Computed values

GaAlS$_{3}$ [R$\bar{3}$c] by HSE06@PBE -> computed smallest direct gap 2.470 eV
In$_{3}$ScAl$_{2}$N$_{6}$ [P31m] by AM05 -> computed smallest direct gap 1.265 eV
pseudocubic CdIn$_{2}$Se$_{4}$, [110], [001] shear strain component = +2.25% by LDA -> computed smallest direct gap 0.793 eV [observed: unstrained CdIn2Se4 (P-42m): smallest direct gap = 1.72 eV (photocurrent spectral response in a photoelectrochemical cell)]
YScO$_{3}$ [P6$_{3}$/mmc], under biaxial strain of +2.4% in the (10$\bar{1}$0) plane by HSE06 -> computed smallest direct gap 4.858 eV
W3MoSe6Te2 [P3m1] by GLLB-SC -> computed smallest direct gap 1.385 eV
InGaO3 [R-3], -2% biaxial strain in the (0001) plane by HSE06@PBE -> computed smallest direct gap 3.292 eV [observed: unstrained InGaO3 (β-Ga2O3 type, C2/m): band gap = 3.3 eV (approximate)]
ordered GaTe0.25Se0.25S0.5 [P3m1, #156], -1% biaxial strain in the (0001) plane by PBE+D3(BJ) -> computed smallest direct gap 0.399 eV
B$_{6}$N$_{5}$P [R32], under 2 GPa by optB88-vdW -> computed smallest direct gap 1.908 eV
BN [F$\bar{4}$3m] by PBEsol -> computed smallest direct gap 8.790 eV [observed: BN (hexagonal (layered), P63/mmc): smallest direct gap = 6.42 eV (film, 300 K, photocurrent excitation spectroscopy)]
CdTe, ε_[001] = -1%, uniaxial by GW (G₀W₀@PBE) -> computed smallest direct gap 1.245 eV [observed: unstrained CdTe (cubic, F-43m): band gap = 1.44 eV (direct)]
wurtzite SiC, wurtzite input cell by r2SCAN+D3(BJ) -> computed smallest direct gap 4.510 eV [observed: SiC (3C, F-43m): smallest direct gap = 6.0 eV (298 K)]
α-PbO by HSE06 -> computed smallest direct gap 3.222 eV [observed: smallest direct gap = 2.84 eV (300 K, optical absorption)]
LuBiSc$_{2}$O$_{6}$ [P4/mmm], in the unit cell of LuBiAl$_{2}$O$_{6}$ by LDA -> computed smallest direct gap 1.411 eV
W$_{2}$MoO$_{9}$ [P$\bar{3}$m1], ε_[0001] = +1.5%, uniaxial by PBEsol -> computed smallest direct gap 0.476 eV
Mg2SnS4 [Pnma], -1.2% uniaxial strain along [010] by HSE06@PBE -> computed smallest direct gap 3.084 eV [observed: unstrained Mg2SnS4 (orthorhombic, Pnma): band gap = 2.05 eV (approximate)]
GaS [P$\bar{6}$m2], under biaxial strain of +3% in the (0001) plane by LDA -> computed smallest direct gap 0.785 eV [observed: unstrained GaS (phase not stated): smallest direct gap = 3.05 eV (single crystal, 77 K)]
pyrite-type RuS$_{2}$, relaxed from the pyrite structure by B3LYP -> computed smallest direct gap 2.623 eV [observed: smallest direct gap = 1.85 eV]
4H-ZnS by PBE -> computed smallest direct gap 2.045 eV [observed: band gap = 3.85 eV (4H)]
HfS$_{2}$, 2D sheet by HSE06@PBE -> computed smallest direct gap 3.147 eV
Ge3Si3N8 [R3], +0.75% biaxial strain in the (0001) plane by LDA -> computed smallest direct gap 3.454 eV
Sr$_{3}$SeTe$_{2}$ [P$\bar{6}$m2] by HSE06 -> computed smallest direct gap 3.345 eV
GeSiN$_{2}$O [Cm], +2.4% axial strain along [001] at fixed cross-section by HSE06@PBE -> computed smallest direct gap 4.943 eV
cubic CsO$_{4}$Cl, ε_[110] = +0.5%, uniaxial by HSE06@PBE -> computed smallest direct gap 7.213 eV
CdBe$_{5}$Se$_{6}$ [P3m1] by GLLB-SC -> computed smallest direct gap 2.612 eV